Q: What does HSE06 hybrid DFT give for Na$_{4}$La$_{2}$(CO$_{3}$)$_{5}$ (No. 36)?
A: The calculated energy gap is 6.67 eV.

Q: What does HSE06 hybrid DFT give for Au$_{2}$ICl$_{3}$ (No. 151)?
A: The calculated energy gap is 1.93 eV.

Task: estimate the r2SCAN meta-GGA result for LaLu$_{3}$S$_{4}$ (No. 139).
Answer: calculated energy gap 0.00 eV

Task: estimate the DFT (PBE) result for TbNiH$_{3}$ (No. 63) (remark: 4f levels left out).
Answer: calculated energy gap 0.00 eV

Task: estimate the r2SCAN+U result for CsCoO$_{2}$ (No. 141).
Answer: calculated energy gap 1.59 eV

Q: What does r2SCAN+rVV10 give for ZrCI (No. 12)?
A: The calculated energy gap is 0.00 eV.

Task: estimate the DFT (PBE) result for Na2TaSbO6 (Fm-3m).
Answer: calculated energy gap 2.84 eV

Task: estimate the r2SCAN meta-GGA result for RbBaFe$_{2}$O$_{3}$N (No. 2).
Answer: calculated energy gap 2.07 eV

Task: estimate the r2SCAN+U result for LiCr$_{2}$F$_{6}$ (No. 7).
Answer: calculated energy gap 0.96 eV

Task: estimate the r2SCAN meta-GGA result for LiAl(CN$_{2}$)$_{2}$ (No. 60).
Answer: calculated energy gap 4.02 eV

Task: estimate the r2SCAN meta-GGA result for NbCrSi (No. 189).
Answer: calculated energy gap 0.00 eV

Experimentally, AgInS2 (chalcopyrite, I-42d) has a band gap of 1.9 eV (298 K, low-temperature form).
Q: What does DFT (PBE) give for AgInS2 (R32)?
A: The calculated energy gap is 0.22 eV.

Task: estimate the HSE06 hybrid DFT result for BaCoMnOSe$_{2}$ (No. 11).
Answer: calculated energy gap 2.93 eV

Q: What does r2SCAN+D4 give for (PCl3)(BrCl) (P1)?
A: The calculated energy gap is 2.59 eV.

Task: estimate the HSE06 hybrid DFT result for CaTiN$_{2}$ (No. 166).
Answer: calculated energy gap 0.85 eV

Q: What does HSE06 hybrid DFT give for Mg3B2N4 (I213)?
A: The calculated energy gap is 4.71 eV.

In experiments on NiAl3 (Pnma), the band gap is 0 eV (metallic, no gap).
Task: estimate the r2SCAN meta-GGA result for NiAl$_{3}$ (No. 63).
Answer: calculated energy gap 0.00 eV

Task: estimate the GW (G0W0@r2SCAN) result for Cs$_{2}$NaP (No. 194).
Answer: calculated energy gap 1.22 eV

As measured, SrHfO3 (Pnma) has a band gap of 6.1 eV (film, spectroscopic ellipsometry).
Task: estimate the HSE06 hybrid DFT result for SrHfO3 (Pnma).
Answer: calculated energy gap 5.87 eV

Q: What does r2SCAN meta-GGA give for LaHTe (P-6m2)?
A: The calculated energy gap is 2.12 eV.

Task: estimate the HSE06 hybrid DFT result for BaAgH3 (Pm-3m).
Answer: calculated energy gap 0.00 eV

Q: What does r2SCAN meta-GGA give for KMo$_{2}$OF$_{5}$ (No. 23)?
A: The calculated energy gap is 1.73 eV.

Task: estimate the r2SCAN+rVV10 result for VTcI$_{6}$ (No. 31).
Answer: calculated energy gap 0.85 eV

Experimentally, CuAlTe2 (I-42d) has a band gap of 2.06 eV (chalcopyrite, 300 K).
Task: estimate the HSE06 with spin-orbit coupling result for chalcopyrite CuAlTe$_{2}$.
Answer: calculated energy gap 2.05 eV

Task: estimate the HSE06 hybrid DFT result for RbPbCl$_{3}$ (No. 127).
Answer: calculated energy gap 4.29 eV

Q: What does PBE0 give for Ca$_{6}$Zr$_{5}$TiF$_{36}$ (No. 12)?
A: The calculated energy gap is 8.10 eV.

Q: What does r2SCAN meta-GGA give for Na$_{2}$Co$_{2}$Al$_{2}$O$_{7}$ (No. 162)?
A: The calculated energy gap is 2.31 eV.

Q: What does r2SCAN+rVV10 give for CsAu$_{3}$O$_{2}$ (No. 63)?
A: The calculated energy gap is 2.10 eV.

Task: estimate the HSE06 hybrid DFT result for YAcPdSe$_{2}$S (No. 63).
Answer: calculated energy gap 1.22 eV

Task: estimate the HSE06 hybrid DFT result for PON (No. 29).
Answer: calculated energy gap 6.10 eV

Q: What does r2SCAN+U give for LiVCl3 (R3c)?
A: The calculated energy gap is 2.86 eV.

Q: What does DD-r2SCANH give for jervisite (NaScSi$_{2}$O$_{6}$)?
A: The calculated energy gap is 9.21 eV.